First-principles data

At the PBE+U level, AgNi2NaF7 [C2/c] shows a ΔE_f of -2.22 eV per atom. According to PBE, La3Si7 [Cmmm] (cell parameters taken from La3Ge7) has a density of states N(E) averaged over approximately E_F ± 0.2 eV of 0.552 states/eV per atom. According to PBE0@PBE, Al2GaN3 [P3m1] (biaxial ε_∥ = -3%, (0001) plane) has a calculated E_g of 4.81 eV. In experiments on Al2GaN3 (alloy, P63mc), the band gap is 4.87 eV (film, optical transmittance and reflectance). According to r2SCAN, CaCl2-type CaBr2 (biaxial ε_∥ = +2.4%, (100) plane) (remark: without LO-TO splitting) has a highest phonon wavenumber at q = 0 (without LO–TO splitting) of 202 cm⁻¹. At the PBE level, In2AlAs3 [I-4m2] shows a c44 of 37.75 GPa, a polycrystalline Poisson's ratio ν (Hill average) of 0.271, an empirically predicted hardness H_V of 4.406 GPa, a polycrystalline longitudinal sound velocity of 4.370 km/s, a shear sound speed (polycrystalline) of 2.450 km/s and a Debye temperature from elastic wave velocities of 269.3 K. According to rVV10, Sn2CS2 [I4/mmm] has a V/N of 19.4 Å³/atom. According to PBEsol, VWN2 [Imm2] (-1% biaxial strain in the (010) plane) has a density of states N(E) averaged over approximately E_F ± 0.2 eV of 0.475 states/eV per atom, an avg. Fermi velocity v_F of 4.307 10⁵ m/s, an energy relative to the unstrained structure of 4.952 meV per atom and a mean biaxial stress (tension positive) of -8.528 GPa. At the CHGNet 0.3.0 (machine-learned potential) level, MoP [P-6m2] (biaxial ε_∥ = -2.25%, (0001) plane) shows a wavenumber of the lowest-lying optical phonon at the Brillouin zone centre (negative if imaginary) of 245.1 cm⁻¹. According to PET-MAD-S 1.6 (machine-learned potential), rock-salt ScN [Fm-3m] (+0.8% biaxial strain in the (001) plane) has a V/N of 11.4 Å³/atom. Measurements on unstrained ScN (Fm-3m) find a volume of 10.94 Å³/atom (diffraction). According to PET-OMat-S (machine-learned potential), L12 Au3Ni [Pm-3m] has a wavenumber of the lowest-lying optical phonon at the Brillouin zone centre (negative if imaginary) of 77.91 cm⁻¹. At the PBEsol level, ordered Si0.5Ge2.5N4 [Pm] shows a ΔE_f of -0.40 eV per atom. According to PBEsol, HfZrTiN3 [P3m1] has a ΔE_f of -1.89 eV per atom.